Simulation summary

Crystal	Symmetry	Case	experiment	Theory	Remark	Result
VWO5	Pmn21	spins alternating (001) planes	-	PBE	-	density 5.653 g/cm3; ⟨dNN⟩ 1.791 angstrom
Pb5C4Ge	P3m1	-	-	r2SCAN	-	density of electronic states g(E) within roughly 0.2 eV on either side of the Fermi level 0.221 states/eV per atom
half-Heusler ZrCoSb	F-43m	-	-	PBE	-	hole effective mass (harmonic mean over directions) 1.249 m_e
Cs2CuYBr6 (cesium copper yttrium bromide)	Fm-3m	-	-	PBE	-	min. optical phonon freq. at Γ (imag. as negative) 22.07 1/cm
zirconium(I) bromide (ZrBr)	R-3m	-	volume 24.86 Å³/atom (diffraction)	vdW-DF-cx	-	volume per atom 24.3 Å^3/atom
Pb2ZrRuO6 (lead zirconium ruthenium oxide)	Pmm2	-	-	r2SCAN	-	density of electronic states g(E) within roughly 0.2 eV on either side of the Fermi level 0.195 states/eV per atom; spin polarisation of the electronic states near the Fermi level -88.70 %; largest on-site spin moment 1.440 Bohr magnetons
CuInBr4 (copper indium bromide)	P2/m	-	-	PBE+D3(BJ)	doubtful	hole effective mass (harmonic mean over directions) 2.635 m_e
cubic stannous telluride	-	external pressure of 3 GPa	SnTe (Fm-3m) at ambient pressure: volume 31.11 Å³/atom (diffraction)	PBE	-	volume per atom 30.6 Å^3/atom
GeBiSbSe4	I-4m2	-	-	PBEsol	without LO-TO splitting	highest optical phonon frequency at Γ 142 1/cm
BiSb5Se2Te7	-	two-dimensional (2D) nanosheet	-	HSE06	-	calculated direct gap Eg,dir 1.213 eV
GeSi3	P-4m2	(100) plane strained biaxially by +3.6%	-	GFN1-xTB (tight binding)	-	strain energy 27.29 meV/atom; half-trace of the in-plane stress tensor (compression negative) 5.016 GPa
Na3Ag3FeO4 (sodium silver iron oxide)	P63mc	-	-	PBE+U	-	largest on-site spin moment 4.060 Bohr magnetons